Calculated properties

[PBE+D3] anatase titanium(IV) oxide [No. 141]: volume = 11.4 Å³/atom; vs experimental value: volume = 11.36 Å³/atom (diffraction)